[mBJ] monoclinic HfO2, Mg(Hf) center, dopant: Mg, 12.5%: calculated widest gap near the Fermi level = 3.067 eV, calculated gap between filled and empty levels = 2.247 eV [measured: undoped HfO2 (monoclinic, P21/c): band gap = 5.8 eV]
[DD-r2SCANH] scheelite ScVO4, Te(Sc) center, 1-in-10 replacement (remark: doubtful: the run may have ended in a false, metastable or unconverged electronic or spin state): calculated widest gap near the Fermi level = 2.565 eV, calculated gap between filled and empty levels = 0.000 eV, largest spin moment on one atom = 0.207 μB [measured: undoped ScVO4 (I41/amd): optical gap = 3.49 eV (77 K, lowest band of the luminescence excitation spectrum)]
[DD-RSH-CAM] CsSiP2O7F (P21): calculated widest gap near the Fermi level = 10.38 eV, calculated gap between filled and empty levels = 10.38 eV
[HSE] BaN3Cl (P21/m): calculated widest gap near the Fermi level = 5.413 eV, calculated gap between filled and empty levels = 5.413 eV
[HSE] ilmenite-type ZnSnO3 (R-3), vanadium substituting for Zn, dopant: V, 12.5% (remark: doubtful: the moment doesn't fit the electron count, so bands are partly filled on this k-mesh): calculated widest gap near the Fermi level = 2.608 eV, calculated gap between filled and empty levels = 0.000 eV, net spin moment of the cell = 2.75 μB, largest spin moment on one atom = 2.481 μB [measured: undoped ZnSnO3 (R-3): optical gap = 3.7 eV (at an unstated temperature, by optical absorption)]
[HSE] La2CoPtO6 (P21/c), In substituting for Co, 1 in 4 (remark: doubtful: the run may have ended in a false, metastable or unconverged electronic or spin state): calculated widest gap near the Fermi level = 1.924 eV, calculated gap between filled and empty levels = 0.000 eV
[HSE] Zr3GeO8 (I-42m), Re(Zr) center (4-fold site), dopant: Re, 16.7%: calculated widest gap near the Fermi level = 2.682 eV, calculated gap between filled and empty levels = 2.682 eV, net spin moment of the cell = 3 μB
[HISS] LiAc2FeO6 (Fm-3m), neutral Fe(Li) center, 40-atom host supercell (remark: not the ground state): calculated widest gap near the Fermi level = 0.748 eV, calculated gap between filled and empty levels = 0.000 eV, net spin moment of the cell = 19 μB, largest spin moment on one atom = 3.864 μB
[DD-RSH-CAM] Na3HS2O8 (P21/c), P(O) center (site 2 of 8), 1-in-32 replacement: calculated widest gap near the Fermi level = 6.088 eV, calculated gap between filled and empty levels = 6.088 eV, net spin moment of the cell = 1 μB, largest spin moment on one atom = 0.422 μB
[mTASK] MgSiO3 (Imm2): calculated widest gap near the Fermi level = 7.535 eV, calculated gap between filled and empty levels = 7.535 eV [measured: MgSiO3 (enstatite, Pbca): band gap = 8.8 eV (300 K, normal-incidence specular reflectance)]
[DD-RSH-CAM] chalcopyrite-type ZnGeP2, Se(Zn) center, 1-in-8 replacement: calculated widest gap near the Fermi level = 1.440 eV, calculated gap between filled and empty levels = 1.440 eV [measured: undoped ZnGeP2 (I-42d): band gap = 2.2 eV]
[HSE] RhAsP (P1), neutral Rh(P) center (site 2 of 2), 36-atom host supercell: calculated widest gap near the Fermi level = 0.677 eV, calculated gap between filled and empty levels = 0.677 eV
[HSE06+D3(BJ)] GeS2 (P42/nmc), Bi(Ge) center, 1-in-8 replacement: calculated widest gap near the Fermi level = 1.191 eV, calculated gap between filled and empty levels = 0.000 eV [measured: undoped GeS2 (amorphous): optical gap = 3.07 eV (298 K, Tauc gap)]
[r²SCAN] In2AlN3 (R3), As(N) center (site 2 of 4), 1-in-24 replacement: calculated widest gap near the Fermi level = 0.602 eV, calculated gap between filled and empty levels = 0.602 eV
[GGA-PBEsol] Sr2CdO3 (Imm2), Ga(Cd) center, 1-in-5 replacement: calculated widest gap near the Fermi level = 1.228 eV, calculated gap between filled and empty levels = 0.000 eV
[HSE] HCuTlSeO5 (P21/m) (remark: not the ground state; doubtful): calculated widest gap near the Fermi level = 3.622 eV